First-principles data

As impurity in Al8Ga28N36
functional: VASP (PBE)
level above the valence edge: 0.2339 eV
barrier to hole capture: 6.2e-05 eV
DLTS peak temperature: 113 K
radiative electron capture coefficient: 9.13 10⁻¹³ cm³/s

intermetallic ScIr2 (P6_3/mmc)
functional: r²SCAN
volume: 17 Å³ per atom
experiment: ScIr2 (Fd-3m): volume 16.53 Å³/atom (diffraction)

tetragonal F6KSb (P4_2/mcm)
functional: HSE06
calculated least direct gap: 7.72 eV

(10-13)-oriented intermetallic CaAuPb surface (P-6m2)
functional: r²SCAN
surface energy: 0.7 J/m²

WSe2 grown at 1000 °C (anion share 0.3) with Ta at a doping level of 10^17.1 cm⁻³
functional: VASP (PBEsol)
log10 of the holes per cm³: 17.02
log10 of the solubility per cm³: 21.16
supersaturation: -1.60 eV

AlBrSe2Tl2 (I-4m2)
functional: r2SCAN+rVV10
calculated band gap: 1.4 eV

15 nm P-doped Si (6×10²⁰ cm⁻³) on B-doped Si (3×10¹⁸ cm⁻³) after annealing at 1250 °C for 0.2 s with 0.5 times the interstitial concentration
functional: VASP (LDA)
drive-in: 44.0 nm
sheet resistance: 148 Ω/sq
slope at the junction: 5.27 nm/decade
active dopant at the surface: 26.9 10¹⁹ cm⁻³

alpha-O7V2Zn2, neutral v(O) center
functional: r²SCAN
change of the net moment by a vacancy: 0.00 μB

intermetallic Ti2Pd2In (P4/mbm)
functional: r²SCAN
formation energy: -0.5 eV per atom

intermetallic Cu5Ga (C2/m)
functional: r²SCAN
calculated band gap: 0.0 eV

intermetallic CsAu4Sn4 (P3m1)
functional: PBE
density: 9.01 g/cm³
energy above competing phases: 63 meV/atom
cohesive energy: 3.02 eV/atom
states at Fermi level: 0.42 per eV per atom

GaN grown at 920 °C (anion share 1) with Mg at a doping level of 10^15 cm⁻³
functional: VASP (PBEsol with hybrid band edges)
acceptor level: 0.529 eV

RhB (P63/mmc), (10-10) surface
functional: PBE
work function: 4.4 eV

As3Pd2Se (P2_1)
functional: r²SCAN
calculated band gap: 0.0 eV

tin-doped Al12Ga36N48 subjected to +1% strain
functional: VASP (PBEsol, Makov-Payne)
(+/−) depth: -0.749 eV
correlation energy U: 1.57 eV

Ni21Sn2B6 (Fm-3m)
functional: r²SCAN
largest atomic moment: 0.64 μB
magnetisation: 0.06 T
size of the spin polarisation at Fermi level: 15 %
lead of parallel spins over the best other order: 27 meV per magnetic atom

lead titanium fluoride PbTiF6 (R-3m)
functional: DD-r2SCANH with spin-orbit coupling
calculated band gap: 7.6 eV

GeO2 (I41/amd)
functional: r2SCAN+rVV10
density: 5.64 g/cm³
cohesive energy: 5.06 eV/atom
experiment: GeO2 (amorphous): density 3.64 g/cm³; GeO2 (phase not stated): cohesive energy 5.01 eV per atom (heats of formation)

rosiaite (O6PbSb2)
functional: r²SCAN
formation energy: -1.6 eV per atom

lanthanum aluminum silicide La2AlSi2 (Cmcm), (010) face
functional: r²SCAN
surface energy: 0.7 J/m²

yttrium osmium rhodium boride YOs2RhB2 (Cmmm), NSP calculation
functional: r²SCAN
volume: 13 Å³ per atom

lead copper iodide Pb7CuI16 (C2/m)
functional: HSE06
calculated band gap: 1.1 eV

solid solution of 14 mol% AlSb in GaSb, Zn-doped at a level of 10^19.8 cm⁻³, grown under hydrogen (10^−1 bar, 700 °C, anion share 0.9) and thermally annealed at 400 °C
functional: HSE (33% exact exchange) defect energies in mass action
log10 of the holes per cm³: 19.80
log10 of the solubility per cm³: 20.57
supersaturation: -0.398 eV

actinium hafnium nitride AcHfN2 (R-3m), (10-14) face
functional: r²SCAN
adsorption energy of whole CH4 in r2SCAN: -0.14 eV
energy of CH4's fragments side by side in r2SCAN: -0.30 eV

(001)-oriented intermetallic Nb3Os2CuSn3 surface (Cc)
functional: r²SCAN
remark: may be polar
surface energy: 1.9 J/m²

yttrium bismuth chloride YBiCl6 (R3)
functional: r2SCAN+rVV10
calculated band gap: 4.6 eV

D023 Pd3Tl
functional: r²SCAN
density: 13.15 g/cm³
energy above competing phases: -30 meV/atom
cohesive energy: 3.84 eV/atom
states at Fermi level: 0.20 per eV per atom

intermetallic LiRe2Al3 (P4/mmm)
functional: r2SCAN+rVV10
largest atomic moment: 0.21 μB
magnetisation: 0.09 T
size of the spin polarisation at Fermi level: 1 %

CdSc2Se4 (Fd-3m)
functional: HSE06
calculated band gap: 1.4 eV

ZrPdPt (I4mm)
functional: r2SCAN+rVV10
magnetic moment: 0.0 μB per atom

rubidium palladium arsenide RbPd2As2 (I4/mmm)
functional: r²SCAN
formation energy: -0.5 eV per atom

RbBiO2 (C2/c)
functional: HSE06
calculated least direct gap: 3.05 eV